First-principles data

Formula  Symmetry  Case  Theory  Isotropic aggregate VS [km s⁻¹]  Debye temperature (elastic) [K]  measured
Mg2Si  Fm-3m, cubic  +0.8% uniaxial strain along [111]  DFT-PBEsol  4.683  555.2  unstrained Mg2Si (Fm-3m): Debye temperature 578 K (from elastic constants, from measured elastic constants)
Y2BiAs  P4/mmm, tetragonal  -  PET-OMAD-S (machine-learned potential)  2.353  258.8  -